Simulation summary

1. Ti4SiC3 (P63/mmc): r2SCAN meta-GGA volume 11.6 Å³ per atom
2. CdI2-type nickel dioxide: r2SCAN+U energy of formation -0.69 eV per atom
3. Be2AlF7 (R-3, rhombohedral): r2SCAN meta-GGA electronic permittivity by r2SCAN 1.72
4. HfTi2 (P6/mmm): r2SCAN meta-GGA density 7.93 g/cm³, energy above competing phases -17 meV/atom, cohesive energy 5.26 eV/atom, states at Fermi level 0.57 per eV per atom
5. Ir8Pt8BeSi7 (F-43m), (310) surface: r2SCAN meta-GGA work function 4.87 eV
6. Cu3Al (P63/mmc, hexagonal), spin-orbit: if heavy: r2SCAN meta-GGA phonon-limited resistivity at 300 K along the best direction in r2SCAN, with any correction for spin-orbit coupling 3.32 μΩ cm, ratio of the highest to the lowest resistivity by direction in r2SCAN, with any correction for spin-orbit coupling 1.48, phonon-limited resistivity at 77 K by Ziman's formula in r2SCAN, with any correction for spin-orbit coupling 0.59 μΩ cm, rise of the phonon-limited resistivity with temperature at 300 K in r2SCAN, with any correction for spin-orbit coupling 0.372 % per K, Drude lifetime of the electrons at 300 K in r2SCAN, with any correction for spin-orbit coupling 17.0 fs, plasma energy in r2SCAN, with any correction for spin-orbit coupling 8.23 eV
7. HfIr6InB (F-43m, cubic): r2SCAN meta-GGA energy above competing phases 20 meV/atom, states at Fermi level 0.32 per eV per atom
8. Sc2Se3 (Fddd): r2SCAN meta-GGA shear modulus 35 GPa, Young's modulus 87 GPa
9. CaCoH3(211) slab (Pm-3m, cubic): r2SCAN meta-GGA surface energy 1.19 J/m²
10. scandium monoselenide (P63/mmc, hexagonal): r2SCAN meta-GGA shear modulus 49 GPa, Young's modulus 124 GPa
11. MgTa2B6 (R-3m, rhombohedral): r2SCAN meta-GGA net moment 0.00 μB per atom
12. Sr3Ca3Pb2O8 (R3m, rhombohedral): HSE06 hybrid DFT calculated least direct gap 2.43 eV, calculated band gap with spin-orbit coupling 1.43 eV
13. In2TeSe (R3m): r2SCAN+rVV10 density 5.56 g/cm³, energy above competing phases 19 meV/atom, cohesive energy 3.15 eV/atom
14. LiV2O5 (Pnma): r2SCAN+U shear modulus 36 GPa, Young's modulus 93 GPa
15. Li7N2H (R-3m): r2SCAN+rVV10 volume 10.6 Å³ per atom
16. MgHfTeO6 (P312, trigonal): HSE06 hybrid DFT energy of formation -2.28 eV per atom
17. CsRbKSb (F-43m, cubic): HSE06 hybrid DFT calculated least direct gap 1.72 eV
18. Pt2SnO6 (Pm, monoclinic), temperature: 300: HSE06 hybrid DFT lattice thermal conductivity in its best direction at 300 K by the Boltzmann equation in HSE06 115.17 W/(m K), mean lattice thermal conductivity with one isotope of each element at 300 K by the Boltzmann equation in HSE06 54.06 W/(m K), share of the heat-carrying phonons' scattering that is by four-phonon collisions at 300 K by the Boltzmann equation in HSE06 4.2 %, free path beyond which half of the heat is carried at 300 K by the Boltzmann equation in HSE06 128.2 nm, lattice thermal conductivity along a at 300 K by the Boltzmann equation in HSE06 33.44 W/(m K), lattice thermal conductivity along b at 300 K by the Boltzmann equation in HSE06 115.17 W/(m K)
19. Ca2Ti3O8 (C2/m): HSE06 hybrid DFT calculated least direct gap 4.63 eV
20. YB (P63/mmc, hexagonal): DFT-LDA volume 16.2 Å³ per atom
21. BiRuTe (P21/c, monoclinic), temperature: 600, bands: hse06, carriers: holes, doping: 19: r2SCAN's bands fitted to HSE06's (with spin-orbit coupling) band gap of the bands used, in HSE06 with spin-orbit coupling 0.72 eV
22. MgSb2I2 (R3m): HSE06+D3 calculated band gap 1.51 eV
23. V3WN4(10-10) slab (P-6m2, hexagonal): r2SCAN meta-GGA surface energy 2.76 J/m²
24. monoclinic sodium nickel oxide: r2SCAN meta-GGA energy of formation -1.40 eV per atom
25. vacancy-ordered double perovskite cesium tellurium bromide (Fm-3m, cubic): r2SCAN+rVV10 energy of formation -1.25 eV per atom
26. LiIn4AlSe3S5 (R3m, rhombohedral): r2SCAN+rVV10 shear modulus 25 GPa, Young's modulus 66 GPa
27. delta-GaSe (P63mc): HSE06 hybrid DFT calculated band gap 1.86 eV [expt.: GaSe (P63mc): band gap = 3.5 eV (film, 1 layer, 77 K, scanning tunnelling spectroscopy)]
28. TiWMoO8 (P21, monoclinic), gap: HSE06, wavelength: 589, thickness: 500: an independent-particle absorption spectrum (r2SCAN+rVV10, shifted to HSE06's gap) calculated height of the onset of absorption above the band gap 0.35 eV, refractive index at 589 nm 2.55, birefringence at 589 nm 0.214
29. Ba3Sc2IrO9 (P-3m1, trigonal): r2SCAN meta-GGA bulk modulus 139 GPa
30. Rh3(AsO4)(PO4)2 (Cmcm, orthorhombic): r2SCAN meta-GGA bulk modulus 135 GPa
31. Na4Cu2TiGeO8 (P-1, triclinic): r2SCAN+U shear modulus 70 GPa, Young's modulus 174 GPa
32. MgPtO3 (R3c), temperature: 300: HSE06 hybrid DFT lattice thermal conductivity in its best direction at 300 K by the Boltzmann equation in HSE06 48.46 W/(m K), mean lattice thermal conductivity with one isotope of each element at 300 K by the Boltzmann equation in HSE06 42.14 W/(m K), share of the heat-carrying phonons' scattering that is by four-phonon collisions at 300 K by the Boltzmann equation in HSE06 2.7 %, free path beyond which half of the heat is carried at 300 K by the Boltzmann equation in HSE06 138.1 nm, lattice thermal conductivity along a at 300 K by the Boltzmann equation in HSE06 38.05 W/(m K), lattice thermal conductivity along b at 300 K by the Boltzmann equation in HSE06 38.05 W/(m K)